At the HSE06 level, cadmium monoxide (CdO) (space group I4/m, #87) (uniaxial [100] strain of +3.6%, laterally clamped) shows a computed band gap Eg of 1.55 eV. Experiment gives unstrained CdO (Fm-3m) a band gap of 0.84 eV (100 K, thermoreflectance).
According to HSE12s, molybdenum (Mo) has a computed band gap Eg of 0.00 eV. Experiment gives it a band gap of 0 eV (a metal, no gap).
According to r²SCAN+D3(BJ)-ATM, FrAuS (space group Cmcm, #63) has a computed band gap Eg of 1.69 eV.
According to HISS+SOC, ZrAu4 (space group I4/m, #87) has a computed band gap Eg of 0.00 eV.
According to HSE06, Ba2Y2O5 (space group C2/m) (-3% uniaxial strain along [100]) has a computed band gap Eg of 4.25 eV.
At the HSE06 level, RuRh2Pd (space group P4/mmm, #123) shows a computed band gap Eg of 0.00 eV.
At the TM level, trigonal silver(I) dicyanamide (space group P3121, #152) ([0001]–[11-20] shear strain: +6.75%) shows a computed band gap Eg of 2.75 eV.
At the HSE12 level, AgCuAl4 (space group R-3m, #166) (cell parameters taken from RuCuAl4) shows a computed band gap Eg of 0.00 eV.
According to LDA, L1₂-ordered Pd3Ag has a computed band gap Eg of 0.00 eV.
According to HSE06, nickel(II) niobate (NiNb2O6) (space group C2/m, #12) has a computed band gap Eg of 4.22 eV. In experiments on NiNb2O6 (columbite-type orthorhombic, Pbcn), the band gap is 2.2 eV.
According to HSE06, tungsten digermanide (WGe2) (space group I4/mmm, #139) (uniaxially strained by -1% along [110]) has a computed band gap Eg of 0.00 eV.
At the N12-SX level, ordered Ge0.75Si0.25 (space group P3m1, #156) shows a computed band gap Eg of 0.78 eV.